Computed values

Formula  Symmetry  Case  experimental value  Method  Result
orthorhombic BrGePPb  Pmn2$_1$, orthorhombic  -2% biaxial strain in the (010) plane  -  r²SCAN+rVV10  theoretical band gap 0.5 eV
trigonal Se  P3$_1$21, trigonal  -3% biaxial strain in the (0001) plane  unstrained Se (P3121): volume 26.10 Å³/atom (diffraction)  LDA  volume 22 Å³ per atom